Computed values

Hf$_{4}$Ru [I4/m], at 6 GPa; hybrid DFT (HSE06); calculated bandgap: 0.0 eV
2H-SnS2 [P-3m1], +1.5% shear strain between [1-100] and [0001]; HSE06+D3(BJ); calculated bandgap: 2.2 eV; vs measured: unstrained SnS2 (P-3m1): band gap 2.34 eV (indirect absorption edge at 5-300 K)